Crystal & Symmetry & System & Method & Remark & Result & lab value \\
\hline
InB3Sb4 & Pmm2 & - & DFT (PBE) & - & energy of formation 0.43 eV/atom & - \\
monoclinic Sn4SSe6Te & Pm, monoclinic & - & PBE+D3(BJ) & - & volume 26.1 Å³/atom & - \\
rhombohedral SbAlSe2Te & R3m, rhombohedral & on the lattice of SbScSe2Te & PET-OMAD-S+D3(BJ) (machine-learned potential) & - & elastic constant C44 15.89 GPa; Poisson's ratio (Hill average) 0.291 & - \\
cubic K2SnBr6 & Fm-3m, cubic & +1.5% biaxial strain in the (001) plane & DFT (LDA) & - & theoretical smallest direct gap 0.810 eV & - \\
monoclinic H2MnO2 & C2/m, monoclinic & - & optB86b-vdW+U & - & largest spin moment on one atom 4.652 μB & H2MnO2 (P-3m1): ordered moment 4.95 μB (for Mn, at a low temperature) \\
monoclinic ZnSnO3 & C2/m, monoclinic & +3% uniaxial strain along [001] & PET-OMat-S (machine-learned potential) & - & volume 13.0 Å³/atom & - \\
gamma-TiH & P42/mmc & +2.4% biaxial strain in the (001) plane & DFT (r2SCAN) & - & strain normal to the (001) plane -2.213 % & - \\
alpha-Ge & - & - & SevenNet-l3i5 (machine-learned potential) & - & bulk modulus 60 GPa & bulk modulus 77 GPa (298 K) \\
Zr3Cl4F2 & - & 2D form, +1.5% uniaxial strain in its plane, at right angles to a shortest lattice vector, other dimensions held & DFT (PBEsol) & - & electron affinity 2.92 eV & - \\
trigonal HfTa2NbN4 & P3m1, trigonal & P3m1 order with 10% unlike pairs & DFT (PBEsol) & - & density of states within about 0.4 eV of the Fermi level 0.242 states/eV per atom; energy relative to the P3m1 order with 20% unlike pairs 9.269 meV/atom & - \\
SnGeBi4Se8 & - & 2D form & DFT (PBEsol) & - & ionization energy 5.42 eV & - \\
fluorite-type PbF2 & - & +4.5% shear strain between [110] and [001] & HSE06@PBE & - & theoretical smallest direct gap 5.883 eV & unstrained PbF2 (CaF2 type, Fm-3m): band gap 5.0 eV (approximate) \\
trigonal Li3LaPAs & P3m1, trigonal & - & DFT (PBE) & - & lowest optical phonon at the zone centre (negative if imaginary) 105.5 cm⁻¹ & - \\
monoclinic SnSi2GeO8 & C2, monoclinic & +2.4% uniaxial strain along [010] & PET-OMat-S (machine-learned potential) & without LO-TO splitting & top optical phonon 1061 cm-1 & - \\
rhombohedral ordered InP0.8As0.2 & R3m, rhombohedral & +4.5% shear strain between [0001] and [1-100] & DFT (PBEsol) & - & theoretical band gap 0.20 eV & - \\
cubic ordered ZnTe0.25Se0.75 & P-43m, cubic & - & PET-OMat-S (machine-learned potential) & - & bulk modulus 51 GPa & - \\
hexagonal ordered In0.5Ga0.5S & P-6m2, hexagonal & +1% biaxial strain in the (0001) plane & PBE+D3(BJ) & - & theoretical band gap 0.85 eV & - \\
trigonal ordered Si0.5Ge0.5 & P3m1, trigonal & - & hybrid DFT (HSE06) & - & theoretical band gap 0.92 eV & Si0.5Ge0.5 (alloy, amorphous): optical gap 1.43 eV (film, hydrogenated a-Si,Ge:H, about 50 at.% Ge, magnetron sputtered, Tauc plot) \\
orthorhombic YScAlN3 & Imm2, orthorhombic & - & DFT (LDA) & doubtful & mean electron mass 0.28 m_e & - \\
pyrite-type ZnSe2 & Pa-3, cubic & -3% uniaxial strain along [110] & DFT (PBEsol) & - & theoretical band gap 0.53 eV & - \\
trigonal GeZn2O3 & P3m1, trigonal & - & hybrid DFT (HSE06) & - & theoretical band gap 1.08 eV & - \\
L10-ordered MnGa & - & - & DFT (PBE) & - & volume 13.4 Å³/atom & - \\
orthorhombic TiSiO4 & Cmmm, orthorhombic & -1.6% biaxial strain in the (010) plane & rigid-ion Morse (force field) & - & volume 9.1 Å³/atom & - \\
wurtzite AlSb & P63mc, hexagonal & - & GW (G0W0@LDA) & - & theoretical smallest direct gap 1.286 eV & AlSb (F-43m): smallest direct gap 2.15 eV \\
orthorhombic Ga3PAsSb & Imm2, orthorhombic & -1.2% uniaxial strain along [001] & HSE06@PBE & - & theoretical smallest direct gap 1.037 eV & - \\
monoclinic In2GaAs3 & Cc, monoclinic & - & DFT (PBE) & - & energy relative to the Imm2 order -2.128 meV/atom & - \\
In2O & Pn-3m & - & PET-MAD-S 1.6 (machine-learned potential) & - & volume 20.6 Å³/atom & - \\
Sr2NbInO6 & Fm-3m & - & DFT (LDA) & - & theoretical band gap 3.57 eV & - \\
hexagonal PtB & P63/mmc, hexagonal & on the lattice of LiB & r²SCAN+rVV10 & - & density of states within about 0.2 eV of the Fermi level 0.338 states/eV per atom; mean Fermi velocity 6.791 10⁵ m/s & - \\
hexagonal LiBaBi & P-6m2, hexagonal & - & DFT (PBEsol) & without LO-TO splitting & top optical phonon 334 cm-1 & - \\
monoclinic ordered InP0.375As0.625 & Pm, monoclinic & Pm order with 42% unlike pairs & DFT (r2SCAN) & - & energy relative to the Amm2 order with 42% unlike pairs 0.066 meV/atom & - \\
NbWS4 & - & 2D form & GFN1-xTB (tight binding) & - & density of states within about 0.2 eV of the Fermi level 0.784 states/eV per atom & - \\